formula, symmetry, case, method, remark, result, experimental value
CdS2Zn, "R3m, rhombohedral", "[0001], [11-20] shear strain component = +3%", Stillinger-Weber (force field), -, strain energy E_s 1.938 meV/atom; shear stress component 0.929 GPa, -
Cd5STe4, "I-4, tetragonal", -, BEEF-vdW, -, formation energy from the elements -0.5 eV per atom, -
Al3AsSb2, "Imm2, orthorhombic", under an applied pressure of 3 GPa, HSE06, -, calculated energy gap 1.6 eV, -
C2MoSi, "R3m, rhombohedral", -, PET-MAD-S 1.6 (machine-learned potential), -, atomic volume 12 Å³ per atom, -
P2V, "C2/m, monoclinic", -, PBEsol, -, lowest Γ-point phonon frequency excluding acoustic modes (imaginary reported as negative) 221.0 cm^-1, -
As2F2O6Ti, "P-3, trigonal", -, HSE06+D3, -, lattice parameter a 5.201 Å; length of lattice vector c 6.694 Å; ρ 3.512 g/cc; mean NN distance 1.694 Å; average F nearest-neighbor distance 1.696 Å, -
Cu2GaInS4, "I-42m, tetragonal", -, PBEsol, without LO-TO splitting, highest-frequency Γ mode without LO–TO splitting 357 cm^-1, -
CaGa2Sr, "Amm2, orthorhombic", -, PBEsol, -, atomic volume 27 Å³ per atom, -
Al3As3GaP, "R3m, rhombohedral", -, r²SCAN-L, -, atomic volume 22 Å³ per atom, -
Mg2Ru3In, Cmmm, -, optB88-vdW, -, density of states N(E) averaged over approximately E_F ± 0.2 eV 1.377 states/eV per atom, -
Ga2PSb, "P-4m2, tetragonal", -, HSE06, -, ρ 4.969 g/cc; mean NN distance 2.472 Å; average distance between P and its 4 nearest neighbours 2.428 Å; average distance between Sb and its 4 nearest neighbours 2.602 Å, -
CuAl, P6/mmm, -, optB86b-vdW, -, atomic volume 15 Å³ per atom, CuAl (C2/m): volume = 14.03 Å³/atom (diffraction)